Calculated properties

Cu2O3Ti in C2/m, No. 12 by HSE06 => average volume per atom 12.6 Å3/atom
FeH6K2Mg in P-3m1, No. 164, without spin polarization by r2SCAN => average volume per atom 13.7 Å3/atom
Ag2BiS4Y in Imma, No. 74 by r2SCAN => average volume per atom 22.1 Å3/atom
AuCsHg in P2_13, No. 198 by r2SCAN => average volume per atom 37.4 Å3/atom
Ca2Pd6Cd11 in R-3m by r2SCAN => average volume per atom 20.2 Å3/atom
F6In2Zr in P-3m1, No. 164 by PBE => average volume per atom 24.8 Å3/atom
Lu2TeO6 in P21212 by PBE => average volume per atom 13.6 Å3/atom
cesium hexaiodotellurate(IV) in Fm-3m, No. 225 by PBE => average volume per atom 49.1 Å3/atom
bismuth manganese trioxide in P2_1/c, No. 14 by r²SCAN+U => average volume per atom 12.3 Å3/atom
BaCl3Cs in I4/mcm, No. 140 by r²SCAN0 => average volume per atom 40.0 Å3/atom
CaH6N3Rb in C2/c, No. 15 by r2SCAN => average volume per atom 11.8 Å3/atom
Li3Ag2F12 in Cmm2 by r2SCAN => average volume per atom 11.7 Å3/atom
cobaltous chloride in Pnnm, No. 58 by r²SCAN+rVV10 => average volume per atom 19.4 Å3/atom [observed: CoCl2 (R-3m): volume 21.09 Å³/atom (diffraction)]
Cd2Mg2NaP3 in R-3m, No. 166 by PBEsol => average volume per atom 21.7 Å3/atom
ordered Cs0.75K0.25Cl in Pm-3m, No. 221 by PBE => average volume per atom 42.0 Å3/atom
CrF5K2 in P4/mmm, No. 123 by r²SCAN+U => average volume per atom 16.9 Å3/atom
B5FeMn2W2 in Cmcm, No. 63 by r2SCAN => average volume per atom 9.3 Å3/atom
Na3P11 in Pbcn, No. 60 by HSE06 => average volume per atom 23.5 Å3/atom [observed: volume 22.77 Å³/atom (diffraction)]
CuGeSc in P6_3mc, No. 186 by PBE => average volume per atom 16.6 Å3/atom
PtSiY in Pnma, No. 62 by r²SCAN+rVV10 => average volume per atom 18.5 Å3/atom
boroethane in C2/m, No. 12 by r²SCAN+D4 => average volume per atom 9.2 Å3/atom [observed: B2H6 (P21/c): volume 9.92 Å³/atom (diffraction)]
Tl2CoPdF6 in P4/mmm by r²SCAN+U => average volume per atom 15.1 Å3/atom
radium telluride in Fm-3m, No. 225 by PBE => average volume per atom 48.0 Å3/atom
rhombohedral perovskite barium cerium oxide by PBE => average volume per atom 17.4 Å3/atom [observed: volume 17.32 Å³/atom (diffraction)]
GaInO6Zn3 in R3m, No. 160 by r2SCAN => average volume per atom 11.7 Å3/atom
NiMnCl6 in R-3 by r²SCAN+U+rVV10 => average volume per atom 20.1 Å3/atom
Ba2GdBiO6 in R-3 by PBE => average volume per atom 16.6 Å3/atom
Cl3LiMn in P1, No. 1 by r2SCAN => average volume per atom 20.4 Å3/atom
Co5Cs7I21 in F-43m, No. 216 by r²SCAN+rVV10 => average volume per atom 40.5 Å3/atom
F6MgPb2 in I4/mmm, No. 139 by HSE06 => average volume per atom 13.7 Å3/atom
AlBiCl6 in P2_1, No. 4 by r²SCAN+rVV10 => average volume per atom 28.4 Å3/atom [observed: AlBiCl6 (P21/c): volume 29.79 Å³/atom (diffraction)]
Mn2N4RbTc in I-42m, No. 121 by PBE0 => average volume per atom 14.5 Å3/atom